MgCdSnGeO6 [R3]
functional: MACE-MPA-0 (machine-learned potential)
formation energy from the elements: -1.85 eV per atom

BiNbC2 [R3m]
functional: PBE+D3(BJ)
formation energy from the elements: 0.77 eV per atom

CrB-type CaSi
functional: r2SCAN
remark: doubtful: it includes the strain energy of another functional's geometry
formation energy from the elements: -0.60 eV per atom
expt.: formation enthalpy = -99.2 kJ/mol (give or take 0.023, at 298 K, from vapour pressures by Knudsen effusion)

NbW2CrP2 [P4mm]
functional: PET-OMat-S (machine-learned potential)
formation energy from the elements: -0.26 eV per atom

SrBaPbF6 [P3m1]
functional: PBEsol
formation energy from the elements: -3.39 eV per atom

InGa3Al2N6 [P3m1]
functional: MACE-MPA-0 (machine-learned potential)
formation energy from the elements: -0.71 eV per atom

MoSi [P2_13]
functional: optB86b-vdW
remark: doubtful: it includes the strain energy of another functional's geometry
formation energy from the elements: -0.34 eV per atom

ordered SnS0.5Se0.5 [R-3m]
functional: PET-MAD-S 1.6 (machine-learned potential)
formation energy from the elements: -0.42 eV per atom

Li2CuO2 [Immm]
functional: PBE
remark: doubtful: it includes the strain energy of another functional's geometry
formation energy from the elements: -1.36 eV per atom
expt.: formation enthalpy = -778.2 kJ/mol, or -1.613 eV/atom (powder, 298 K, oxide melt drop solution calorimetry)

Ag3PS4 [Pmn2_1]
functional: PET-OMAD-S+D3(BJ) (machine-learned potential)
formation energy from the elements: -0.24 eV per atom

BeSiP2 [R3m]
functional: r2SCAN
remark: doubtful: it includes the strain energy of another functional's geometry
formation energy from the elements: -0.37 eV per atom

CoPtNi [Imm2]
functional: PBEsol
formation energy from the elements: -0.07 eV per atom

Nb2Se3 [P2_1/m]
functional: PET-OMAD-S (machine-learned potential)
formation energy from the elements: -0.90 eV per atom

MgSn4Se3Te2 [Cm]
functional: PBE
formation energy from the elements: -0.48 eV per atom

TiSnSe4 [P2/m], two-dimensional crystal, 1 layer
functional: PBEsol
remark: doubtful: it includes the strain energy of another functional's geometry
formation energy from the elements: -0.66 eV per atom

MgPt2Al [P2_1]
functional: r2SCAN+rVV10
remark: doubtful: it includes the strain energy of another functional's geometry
formation energy from the elements: -0.93 eV per atom

Mo3PtSSe4Te3 [Pm]
functional: LDA
remark: doubtful: it includes the strain energy of another functional's geometry
formation energy from the elements: -0.43 eV per atom

TiSiC2 [P3m1]
functional: PBEsol
formation energy from the elements: -0.12 eV per atom

PbCdTe2 [R3m], two-dimensional crystal, 1 layer
functional: r2SCAN+D3(BJ)
formation energy from the elements: -0.21 eV per atom

TlBiTe2 [R-3m]
functional: PBE
remark: doubtful: it includes the strain energy of another functional's geometry
formation energy from the elements: -0.30 eV per atom

HfZrMoW3 [R3m]
functional: PBE
formation energy from the elements: -0.16 eV per atom

Cd2HgZn2Se5 [Cm]
functional: PET-OMAD-S (machine-learned potential)
formation energy from the elements: -0.52 eV per atom

LiGaO2 [P4/mmm]
functional: PBE
formation energy from the elements: -1.79 eV per atom

WAu3 [Fm-3m]
functional: PBE
formation energy from the elements: 0.53 eV per atom